Calculated properties

| compound | space group | experimental value | method | cell volume per atom [Å³/atom] |
|---|---|---|---|---|
| VFe | Pm-3m | volume 12.32 Å³/atom (diffraction) | DFT-PBEsol | 11.4 |
| ordered Ge0.5Si0.5O2 | C2, #5 | - | SevenNet-0 (machine-learned potential) | 16.4 |
| ordered Mg0.5Zn0.5F2 | P-421m, #113 | - | DFT-PBE | 11.8 |
| Ag2CuSn | Pmn21, #31 | - | DFT-PBEsol | 16.8 |
| ordered Ta0.25Nb0.75N | C2, #5 | - | DFT (r2SCAN) | 10.9 |
| SrCaAu4O8 | I-4 | - | DFT-PBEsol | 13.3 |
| ordered SrHf0.5Zr0.5O3 | I4/m, #87 | - | DFT-PBEsol | 13.6 |
| FeCoP | P-62m | - | PET-OMat-S (machine-learned potential) | 10.9 |
| Pb3ZrTi2O9 | Pm, #6 | - | DFT-PBEsol | 13.2 |
| ordered Si0.25Ge0.75O2 | P1, #1 | - | DFT-PBEsol | 19.2 |
| ordered PbTe0.75Se0.25 | Pmmm, #47 | - | DFT (r2SCAN) | 33.6 |
| Zn2Al3CrS8 | R-3m, #166 | - | DFT-PBE | 18.2 |
| fluorite-type SrF2 | - | volume 16.26 Å³/atom (diffraction) | DFT-PBE | 16.8 |
| ordered Mg0.25Cd0.75O | Amm2, #38 | - | DFT (r2SCAN) | 15.9 |
| WNi | P4/mmm, #123 | - | MACE-MPA-0 (machine-learned potential) | 13.4 |
| Pb4Se3S | Pm-3m | - | DFT-PBEsol | 27.8 |